First-principles data

Crystal	Space group	Case	Theory	Result	expt.
Rb4CuPBr3	No. 187	at 2 GPa	revTPSS	density of states within about 0.2 eV of the Fermi level 0.220 states/eV per atom; spin polarisation near the Fermi level 12.64 %; largest spin moment on one atom 0.064 μB	-
wurtz-stannite Li2CdSnS4	-	under biaxial strain of +3.6% in the (001) plane	GGA-PBEsol	lattice constant a 8.227 Å; lattice constant b 7.184 Å; lattice constant c 6.316 Å; density 3.320 g/cm³; mean distance to the nearest neighbour 2.437 Å; shortest distance from Li to its first shell of neighbours 2.440 Å	Li2CdSnS4 (Pmn21): a = 7.955, b = 6.968, c = 6.489 Å (296 K, diffraction, on the paper's own axes)
TiO2	No. 154	under biaxial strain of +0.8% in the (0001) plane	LAK	theoretical band gap 4.0 eV	TiO2 (TiO2(B)): band gap = 3.0 eV (n-type)
Pt3Sb	No. 139	applied [100]–[001] shear of +2.25%	PET-OMAD-S (machine-learned potential)	energy relative to the unstrained cell 1.058 meV/atom; shear stress 0.916 GPa	-